Compound, Space group, Method, Mean atomic volume [A^3/atom], experiment
AlB2-type LuB2, P6/mmm, r2SCAN, 11.2, volume = 11.26 Å³/atom (diffraction)
ordered ScAs₀.₂₅P₀.₇₅, Pm3̄m, PET-OMat-S (machine-learned potential), 19.3, -
ordered LiSe₀.₅S₀.₅, P6₃mc, PET-OMat-S (machine-learned potential), 17.9, -
GeSb₂SeTe₃, R3m, LDA, 28.5, -
OsMnVZr, F4̄3m, SevenNet-0 (machine-learned potential), 15.3, -
Al₂GaIn₂As₅, R3m, MACE-MPA-0 (machine-learned potential), 25.8, -
tetragonal ZnF₂, -, LDA, 11.2, volume = 11.56 Å³/atom (diffraction)
Ti₂NaO₄, Fd3̄m, PBE, 11.8, Ti2NaO4 (Pnma): volume = 10.51 Å³/atom (diffraction)
Nb₂Zr, Fmmm, PBE, 19.6, -
AlIn₄PAs₄, Cm, PET-OMat-S (machine-learned potential), 27.7, -
Rb2OsBr6, Fm-3m, PBEsol, 30.6, -
AlGaSbAs, Pm, PBE, 26.7, -
tetragonal BaTiO3, P4mm, PBE, 13.3, volume = 12.86 Å³/atom (diffraction)
Rb2Au2I3Cl3, P1, PET-OMat-S+D3(BJ) (machine-learned potential), 34.8, -
PbMg₂, Fm3̄m, SevenNet-0 (machine-learned potential), 27.7, "volume = 26.38 Å³/atom (293 K, diffraction)"
Ga₂InSc₃N₆, C2/m, PET-OMAD-S (machine-learned potential), 10.8, -